[r2SCAN meta-GGA] HfTa3Ge4As3Se (P4mm): formation energy = -0.53 eV per atom
[ensemble Monte Carlo (on r2SCAN's valleys corrected by HSE06)] GeSiS₄ (I4̄), bands: hse06, direction: fastest, kelvin: 300, field: 20, length: 50: electron vd,max = 0.87 10⁷ cm/s, field E at which electron vd reaches 90% of v_max = 240 kV/cm, drop in electron drift velocity from its peak to its value at twice the peak field = 13 %, electron drift velocity at 20 kV/cm = 0.13 10⁷ cm/s, ensemble-averaged electron energy at a field strength of 20 kV/cm = 0.043 eV, average electron velocity over the first 50 nm at 20 kV/cm = 0.13 10⁷ cm/s
[r2SCAN meta-GGA] W₂VSi₆(105) surface (I4/mmm): surface energy per unit area = 2.40 J/m^2
[HSE06 hybrid DFT] t-VLaO₄: calculated band gap = 4.58 eV [expt.: VLaO4 (monoclinic monazite, P21/c): band gap = 3.5 eV (powder)]
[DD-r2SCANH with spin-orbit coupling] NbHfONS₂ (P2₁): excess of the smallest direct bandgap over the fundamental bandgap at the DD-r2SCANH level = 0.17 eV
[r2SCAN meta-GGA] antifluorite Mg₂Si: formation energy = -0.20 eV per atom [expt.: formation enthalpy = -63.59 kJ/mol (cubic)]
[r2SCAN meta-GGA] Nb₃Al₅Ga₆MgO₂₄ (Cm) (remark: without LO-TO splitting): highest-frequency Γ mode without LO–TO splitting = 835 cm-1
[r2SCAN+rVV10] In₂MgGeN₄ (I4̄): cell volume per atom = 13.4 Å³ per atom
[r2SCAN meta-GGA] LiY3O3N (Pm-3m): G-modulus = 105 GPa, Young's modulus of elasticity = 258 GPa
[r2SCAN meta-GGA] MoRe (Pm-3m): cell volume per atom = 15.2 Å³ per atom
[r2SCAN meta-GGA] Sc4Nb5C4N5 (I4mm): mass per unit volume = 6.28 g/cm^3, E_hull (compound itself excluded from the hull) = 41 meV per atom, E_coh = 7.09 eV per atom, density of states at the Fermi energy = 0.20 per eV per atom
[r2SCAN meta-GGA] 15R-ZnS: calculated band gap = 2.73 eV [expt.: ZnS (cubic, F-43m): band gap = 3.68 eV (298 K)]
[r2SCAN with the gap of G0W0 from r2SCAN, with independent particles] Sr2AlNbO6 (Fm-3m), gap: G0W0, wavelength: 193, period: 100, width: 30, height: 150: n (film, λ = 193 nm) = 3.05, film extinction coefficient at 193 nm = 0.99
[r2SCAN with independent particles and HSE06's gap, at long wavelengths] InBS2 (I4/mcm): zero-frequency birefringence at the independent-particle level = 0.352, static refractive index in the independent-particle approximation = 2.82
[DFT (PBEsol)] Mo₆Nb₅Hf (P3̄m1): mass per unit volume = 10.23 g/cm^3, density of states at the Fermi energy = 0.69 per eV per atom
[r2SCAN+rVV10] Ru2TiGe (Fm-3m): G-modulus = 137 GPa, Young's modulus of elasticity = 349 GPa